Calculated properties

compound	space group	case	functional	remark	volume [Å³ per atom]	observed
TiCu4Al3	P4/mmm	-	PET-OMat-S (machine-learned potential)	-	13.5	-
Hf6N2O	P-31m, no. 162	-	DFT-PBEsol	-	15.2	-
Ni2CoGa	F-43m, no. 216	-	DFT-PBEsol	-	11.0	-
ordered PtAl0.25Ga0.75Ge	P-43m, no. 215	-	AM05	-	17.5	-
Sr5SSe4	I4/mmm	at 1 GPa	optB88-vdW	-	29.6	-
InGa3Sb3As	Cm	-	DFT-PBEsol	-	28.5	-
NaGeO6I	P312, no. 149	-	DFT (r2SCAN)	-	12.5	-
Co2AlSi2	P-3m1, no. 164	under biaxial strain of +0.75% in the (10-10) plane	hybrid DFT (HSE06)	-	12.0	-
Sr2TiPbO6	C2/m	-	SOGGA	-	13.1	-
InScN2	I-42d	-	optB86b-vdW	-	15.1	-
Ta3Rh5	Cmmm, no. 65	under biaxial strain of -0.8% in the (001) plane	DFT (r2SCAN)	-	15.1	-
ordered KNa0.5Rb0.5AgBi	Pm, no. 6	-	DFT (LDA)	-	31.4	-
ScInGaAl3P6	P3, no. 143	-	DFT-PBEsol	-	22.0	-
TiGeO4	P2_12_12, no. 18	-	PET-OMat-S (machine-learned potential)	-	10.0	-
thortveitite-type Lu2Si2O7	-	-	hybrid DFT (HSE06)	-	12.7	volume = 12.51 Å³/atom (293 K, diffraction)
RbSnScF6	P1, no. 1	-	DFT-PBEsol	-	17.6	-
Sc3YAl2N6	P-3m1, no. 164	-	DFT (LDA)	-	10.4	-
VTaGe4	C2/m, no. 12	-	r2SCAN+SOC	-	15.3	-
VRuIrGa	F-43m, no. 216	-	r2SCAN+rVV10	-	13.6	-
BaSrCdAs2	Cmc2_1, no. 36	under biaxial strain of -3% in the (001) plane	HSEsol	-	28.7	-
B3N2P	I-4m2	-0.8% uniaxial strain along [110]	DFT-PBEsol	-	7.6	-
ordered TiS0.5SeTe0.5	P3m1, no. 156	-	rev-vdW-DF2	-	22.2	-
NaO3	P2_1, no. 4	P = 20 GPa	AM05	doubtful: the cell's symmetry or starting geometry may have kept it from a lower structure	9.2	NaO3 (Imm2) at ambient pressure: volume = 13.33 Å³/atom (diffraction)
LiN3	R-3m, no. 166	-	WC	-	11.0	-
VSn2Se4Te2	C2/m, no. 12	-	SCAN+rVV10	not the ground state	25.4	-
Ca2CuNiGe2	P-4m2, no. 115	-	r2SCAN+rVV10	-	19.2	-
Sn2SiC	Cm, no. 8	-	DFT-PBEsol	doubtful: it relaxed to a cell whose proportions differ from the given one's by over 8%	21.2	-
Li2MgCdN2	R3m	-	DFT-PBEsol	-	11.3	-
GaNbO4	F-43m, no. 216	-	SevenNet-0 (machine-learned potential)	-	26.0	GaNbO4 (C2): volume = 12.59 Å³/atom (diffraction)
ordered Ba0.5Sr0.5O2	Cmmm, no. 65	under biaxial strain of -1% in the (100) plane	DFT (r2SCAN)	-	15.1	-
Mg2Sc3Ag	P4/mmm, no. 123	-	hybrid DFT (HSE06)	-	22.2	-
NbMo2Si6	C222, no. 21	under biaxial strain of -2% in the (001) plane	r2SCAN+rVV10	-	13.2	-